DFT results

Task: estimate the HSE06 result for rock-salt YbSe in Fm-3m (+3% biaxial strain in the (001) plane) (remark: 4f levels left out).
Answer: calculated band gap 2.75 eV
In experiments on unstrained YbSe (Fm-3m), the band gap is 1.45 eV (upper end of a quoted experimental range).

Task: estimate the PBE+U result for NaHgVO4 in Cmcm, no. 63.
Answer: formation energy -1.85 eV/atom

Task: estimate the PBEsol result for InGa2AlO6 in R3 (+3% uniaxial strain along [1-100], other dimensions held).
Answer: calculated smallest direct gap 2.507 eV

Task: estimate the SevenNet-0 (machine-learned potential) result for YScAl2N4 in Cm, no. 8.
Answer: lowest optical phonon at the zone centre (negative if imaginary) -128.2 cm⁻¹

Task: estimate the PBE result for HfMoN2 in Pnnm, no. 58 (uniaxial strain ε = +0.5% along [010]).
Answer: density of states within about 0.2 eV of the Fermi level 0.415 states/eV per atom

Q: What does PBEsol give for half-Heusler ZrNiSn?
A: The lowest optical phonon at the zone centre (negative if imaginary) is 198.8 cm⁻¹.

Q: What does PW91 give for NiSe in P6_3/mmc, no. 194 (using the NiS cell parameters)?
A: The magnetic moment is 0.00 μB/atom.

Task: estimate the SevenNet-0 (machine-learned potential) result for AgLiO in P4/mmm, no. 123.
Answer: elastic constant C44 17.08 GPa, Poisson's ratio (Hill average) 0.299, longitudinal speed of sound in a polycrystal 4.589 km/s, transverse speed of sound in a polycrystal 2.457 km/s and elastic Debye temperature 353.9 K

Task: estimate the PBE result for rock-salt TaC in Fm-3m, no. 225 (biaxial ε∥ = -1.6%, (001) plane) (remark: doubtful).
Answer: energy relative to the unstrained cell 14.33 meV/atom

Task: estimate the HSE06+D3(BJ) result for AlB7N8 in P-6m2.
Answer: calculated band gap 4.01 eV

Task: estimate the PBEsol result for wurtzite MgSe.
Answer: energy relative to the zinc blende structure -5.74 meV/atom

Q: What does LDA give for rock-salt LaP in Fm-3m?
A: The volume is 26.4 Å³/atom.
In the lab, it shows a volume of 27.18 Å³/atom (diffraction).

Task: estimate the LDA result for cubic K3Sb (under 1 GPa pressure).
Answer: electron effective mass 0.14 m_e

Task: estimate the SCAN result for In4Al2As5Sb in Cm, no. 8 (remark: doubtful: it includes the strain energy of another functional's geometry).
Answer: formation energy -0.36 eV/atom

Q: What does PBEsol give for beta-Li3AsO4 (uniaxial strain ε = -1.2% along [001])?
A: The longest distance from As to its first shell of neighbours is 1.724 Å and the mean transverse strain is 0.270 %.

Q: What does PBE give for LuNbO4 in P-4m2, no. 115?
A: The volume is 11.5 Å³/atom.

Q: What does LDA give for InTe in R3m, no. 160 (remark: without LO-TO splitting)?
A: The highest zone-center phonon is 205 cm-1.

Task: estimate the PBE result for TaMoSe4 in P-6m2, no. 187 (remark: doubtful: it includes the strain energy of another functional's geometry).
Answer: formation energy -0.73 eV/atom

Task: estimate the PBE result for NiAuAl in I-4m2, no. 119 (using the NiCuAl cell parameters).
Answer: mean distance to the nearest neighbour 2.413 Å and mean distance from the Au site to its 8 nearest neighbours 2.413 Å

Task: estimate the PBE result for TaVO5 in Pm, no. 6 (under 10 GPa pressure).
Answer: lattice constant a 3.722 Å, lattice constant b 3.567 Å, lattice constant c 6.123 Å, density 6.383 g/cm³, mean distance to the nearest neighbour 1.822 Å and shortest distance from V to its first shell of neighbours 1.680 Å

Q: What does WC give for ordered Hf0.75Zr0.25O2 in Pmm2, no. 25 (remark: doubtful: it includes the strain energy of another functional's geometry)?
A: The formation energy is -3.65 eV/atom.

Q: What does PBE give for TiO2 in Pca21 (at 10 GPa)?
A: The enthalpy relative to the P21/c structure is 35.11 meV/atom.

Task: estimate the PBEsol result for SrSc2ZrO6 in P2_1/c, no. 14.
Answer: volume 14.5 Å³/atom

Q: What does PBE give for Hf2ZrTiO8 in P-4m2, no. 115?
A: The calculated smallest direct gap is 2.374 eV.